Task: estimate the HSE06 result for Zn2Sr in I41/amd.
Answer: density of states within about 0.2 eV of the Fermi level 0.637 states/eV per atom

As measured, unstrained Fe3Ge (Pm-3m) has an ordered moment of 2.2 μB (for Fe, magnetization and Mossbauer spectroscopy).
Q: What does PBEsol give for Fe3Ge in Pm-3m (-3% uniaxial strain along [111])?
A: The density of states within about 0.2 eV of the Fermi level is 0.813 states/eV per atom, the mean Fermi velocity is 2.233 10⁵ m/s, the spin polarisation near the Fermi level is -61.11 %, the largest spin moment on one atom is 2.119 μB, the energy relative to the unstrained cell is 10.06 meV/atom and the uniaxial stress, positive in tension is -9.379 GPa.